DFT results

At the HSE level, B_i^{0} in CaP2Pd2 (P2/m) (30-atom supercell, elemental reference states) (remark: doubtful: it includes the strain energy of another functional's geometry) shows an E_form of 2.23 eV. According to HSE, a (110) thin film of GeMgO3 (~8 Å thick) has an IP of 7.37 eV. According to HSE, the CuOY3(100) surface (Cmcm) (3.6 Å thick film) has an electron work function of 2.86 eV. According to GGA-PBEsol, Fe2Mn4Ni3Pt (P4mm) has a formation energy per atom of 0.05 eV/atom. At the r²SCAN level, W_Mg^{0} in Mg2Pd9W (P4/mmm) (48-atom host supercell) shows a mean density of states in a window of roughly ±0.4 eV centred on EF of 0.472 states/eV per atom. At the GGA-PBEsol level, V_Eu^{0} in AsEuRbS3 (P2_1/c) (24-atom host supercell) shows a computed widest gap in the density of states around EF of 1.546 eV and a computed E_LUMO − E_HOMO of 0.000 eV. In experiments on undoped AsEuRbS3 (P21/c), the band gap is 2.0 eV. At the r²SCAN level, I_Se in a sheet of GaInSeTe (site fraction 1/9) (remark: doubtful) shows a total magnetic moment per cell of 0.499 μ_B and a largest atomic spin magnetic moment of 0.023 μ_B. At the r2SCAN+D3(BJ) level, a two-dimensional structure of Pt2S2Se4Zr (Cm) (2 ML) shows an electron effective mass of 0.61 m_0. At the HSEsol level, the CdSeTe2Zn2(100) surface (I-4m2) (10.7 Å thick film) shows a computed energy band gap of 2.00 eV. At the MS-B86bl level, Ti3NbMo2Al4 (P1) shows a mean density of states in a window of roughly ±0.4 eV centred on EF of 0.734 states/eV per atom. At the PET-MAD-S 1.6 (machine-learned potential) level, BaCaSn (Pnma) shows a volume of 38.0 Å³/atom. According to r²SCAN, As5Cu4U2 (I4/mmm) has a mean density of states in a window of roughly ±0.4 eV centred on EF of 0.602 states/eV per atom, a spin polarization P close to the Fermi level of 56.32 % and a largest atomic spin magnetic moment of 2.081 μ_B. According to BLYP, the Ni2Sn3(10-11) surface (R-3c) (10.5 Å thick film) (remark: doubtful: it includes the strain energy of another functional's geometry) has a surface energy per unit area of 0.61 J m-2. According to HSE, the NP-LaPdSn(001) surface (15.8 Å thick film) has a mean density of states in a window of roughly ±0.2 eV centred on EF of 0.445 states/eV per atom. At the HSE06+D3(BJ) level, Zr_Br^{0} in Br3Cl3Zr2 (P-62m) (24-atom supercell, elemental reference states) (remark: doubtful: it includes the strain energy of another functional's geometry) shows an E_form of 5.94 eV. According to GGA-PBEsol, the AlAs5B2Ga2(11-20) surface (R3m) (7.5 Å thick film) has an IP of 5.11 eV. According to PBEsol+U, Nb_Si in ilmenite-type MgO3Si (site fraction 1/8) has a total magnetic moment per cell of 1 μ_B and a largest atomic spin magnetic moment of 0.736 μ_B. According to r²SCAN, Si_As in AsCsH (C2/m) (site fraction 1/12) has a unit-cell parameter a of 12.21 Å, a b lattice parameter of 5.676 Å, a c of 5.157 Å, a mean distance between the dopant and the closest atom of 1.556 Å and a relative change in mean atomic volume of 0.506 %. According to TASK, the CaIrO3(0001) surface (R-3) (19.4 Å thick film) has an electron work function of 4.56 eV. According to GGA-PBEsol, full-Heusler AlCo2Mn has a mean density of states in a window of roughly ±0.4 eV centred on EF of 0.712 states/eV per atom, a spin polarization P close to the Fermi level of 68.13 % and a largest atomic spin magnetic moment of 2.604 μ_B. According to r²SCAN, a neutral Zn vacancy (site 1 of 4) in Mg3ScZn8 (P3m1) (36-atom cell) has a mean density of states in a window of roughly ±0.4 eV centred on EF of 0.325 states/eV per atom. According to PBEsol+DMFT, CuF3Na (Pnma) has a computed energy band gap of 5.78 eV. At the PET-MAD-S 1.6 (machine-learned potential) level, IrPdSi2 (Pmc2_1) shows a formation energy per atom of -0.66 eV/atom. At the optB88-vdW level, a neutral B vacancy in CaPt2B2C (I4/mmm) (30-atom cell) shows a mean density of states in a window of roughly ±0.4 eV centred on EF of 0.226 states/eV per atom.